DFT results

When BAlAsBi (11-20) in R3m, no. 160 (3.9 Å film) is calculated with HSE06@PBE, the conduction band minimum below the vacuum level is 3.53 eV.
We ran PBE on the (100) surface of orthorhombic ZnSiN2 in Pna21 (10.6 Å film) and found that its E_vac − E_VBM is 5.51 eV.
We ran PBE on D019 NbCo₃ and found that its density of electronic states g(E) within roughly 0.2 eV on either side of the Fermi level is 1.007 states/eV per atom.
We ran LDA on TiTaSi₂ (100) in Immm, no. 71 (5.4 Å film) and found that its calculated energy band gap is 0.00 eV.
When a neutral sulfur interstitial (Sᵢ) in W₂MoS₅Te in Cm, no. 8 (27-atom cell, from the pure elements) is calculated with PBE (remark: doubtful: it includes the strain energy of another functional's geometry), the E_form is 2.91 eV.
When Cd₂ZnSe₃ (100) in I-4m2, no. 119 (8.5 Å film) is calculated with PBEsol, the conduction band minimum below the vacuum level is 4.34 eV.
We ran PBE on Mg₅ZnO₆ (100) in C2/m, no. 12 (6.4 Å film) and found that its E_vac − E_VBM is 5.08 eV.
We ran r2SCAN on InAlO₃ in R3c, no. 161 and found that its electron band mass is 0.31 m_e.
We ran PBEsol on a nitrogen atom occupying a carbon lattice site (N_{C}) (site 6 of 6) in MoSi₅C₆ in Cm, no. 8 (1 in 18) and found that its density of electronic states g(E) within roughly 0.4 eV on either side of the Fermi level is 0.206 states/eV per atom.
When a nickel atom occupying an iron lattice site (Ni_{Fe}) in CrFeB₄ in P-6m2, no. 187 (1 in 4) is calculated with PBE, the density of electronic states g(E) within roughly 0.4 eV on either side of the Fermi level is 0.454 states/eV per atom.
When Ba₂Ag₂CS (11-20) in P-6m2, no. 187 (4.3 Å film) is calculated with PBEsol, the work function φ is 2.60 eV.
When Au substituting for Ag (6-fold site) in EuAg4Sb2 in R-3m (25% Au) is calculated with PBE, the net spin magnetisation per cell is 6.939 μ_B and the highest spin magnetic moment among all atomic sites is 6.573 μ_B.
We ran EAM (force field) on Fe2PtPd in Pmmm and found that its V/N is 13.0 Å³/atom.
When a silver atom occupying a cadmium lattice site (Ag_{Cd}) in CdAl₂Se₄ in I4₁/amd, no. 141 (1 in 4) is calculated with PBE, the calculated width of the largest electronic gap close to EF is 1.374 eV and the calculated energy of the lowest unoccupied state relative to the highest occupied state is 0.000 eV. In the lab, undoped CdAl2Se4 (I-4) shows a band gap of 2.95 eV (single crystal, 295 K, transmittance and reflectance).
When Sn substituting for Bi in InBi in P4/nmm (under +0.5% of biaxial strain in the (001) plane, 12.5% Sn) is calculated with LDA, the density of electronic states g(E) within roughly 0.4 eV on either side of the Fermi level is 0.436 states/eV per atom.
When hexagonal Rb₃Sb (0001) (5.6 Å film) is calculated with PBEsol, the calculated minimum vertical band gap is 0.549 eV. As measured, bulk Rb3Sb (β, Fm-3m) has a band gap of 1.0 eV.